DFT results

Formula, Symmetry, Case, Theory, Remark, Result, lab value
galena (PbS), Fm-3m, +1.5% shear strain between [110] and [001], r2SCAN+rVV10, -, calculated band gap 0.48 eV, unstrained PbS (Fm-3m): band gap 0.41 eV (bulk)
AlC4Hf2Zr, No. 47, -, SevenNet-l3i5 (machine-learned potential), -, shear modulus (Hill average) 139.9 GPa; Young's modulus (Hill average) 345.0 GPa; Poisson's ratio (Hill average) 0.233; longitudinal speed of sound in a polycrystal 6.745 km/s; transverse speed of sound in a polycrystal 3.981 km/s; elastic Debye temperature 568.9 K, -
H4KPd2Rb3, No. 38, -, DD-RSH-CAM, -, calculated smallest direct gap 2.660 eV, -
GeO8Si3, No. 5, -, PET-OMAD-S (machine-learned potential), -, transverse speed of sound in a polycrystal 3.535 km/s; elastic Debye temperature 460.9 K, -
GaInTe, No. 156, uniaxial [0001] strain of -1%, DFT (LDA), -, volume 25.7 Å³ per atom, -
BiSSb3Te5, No. 6, uniaxial [001] strain of +2.4%, rev-vdW-DF2, -, "energy relative to the unstrained cell 1.343 meV/atom; uniaxial stress, positive in tension 0.526 GPa", -
BeCaS4Zn2, No. 156, -, LC-ωPBE, -, volume 20.2 Å³ per atom, -
Ga2Se3 (gallium(III) selenide), No. 62, -, DFT (LDA), doubtful: it includes the strain energy of another functional's geometry, energy of formation -0.45 eV per atom, "Ga2Se3 (cubic, F-43m): formation enthalpy -408.8 kJ/mol (298 K)"
Na2SnF6, P-31m, -, AM05, -, mean electron mass 0.68 electron masses, -
LiNOTi, No. 187, -, DFT-PBEsol, -, elastic constant C13 67.24 GPa; elastic constant C33 499.0 GPa; elastic constant C44 118.5 GPa; Poisson's ratio (Hill average) 0.326, -
AlGaSe3TeZn, No. 1, -, SCAN+rVV10, doubtful: the cell isn't fully relaxed, volume 25.4 Å³ per atom, -
Al2O11Ti4, No. 2, -, SCAN+rVV10, doubtful: it includes the strain energy of another functional's geometry, energy of formation -3.25 eV per atom, -
trigonal Bi2Ge2Te5, -, -, rVV10, -, energy of formation -0.17 eV per atom, "formation enthalpy -210 kJ/mol, or -0.2418 eV/atom (powder, 298 K, EMF of concentration cells)"
SrHfO3 (strontium hafnate), No. 161, at the lattice parameters of SrTiO3, DFT (LDA), -, calculated smallest direct gap 4.555 eV, "SrHfO3 (Pnma): band gap 6.1 eV (film, spectroscopic ellipsometry)"
Au2Ba2Ge4SbSn, No. 38, -, mTASK, -, density of states within about 0.2 eV of the Fermi level 0.246 states/eV per atom, -
YAgSSe, Cmm2, -, r2SCAN+D3(BJ)-ATM, -, lowest optical phonon at the zone centre (negative if imaginary) 34.60 cm⁻¹; mean electronic relative permittivity 7.528; long-wavelength refractive index (mean over directions) 2.744, -